crystal; space group; measured; method; cell volume per atom [Å³/atom]
Hg3S2F2; I213; volume = 19.26 Å³/atom (diffraction); r2SCAN+rVV10; 18.9
intermetallic ScNi₂Al₃; P6/mmm, No. 191; -; DFT-r2SCAN; 14.8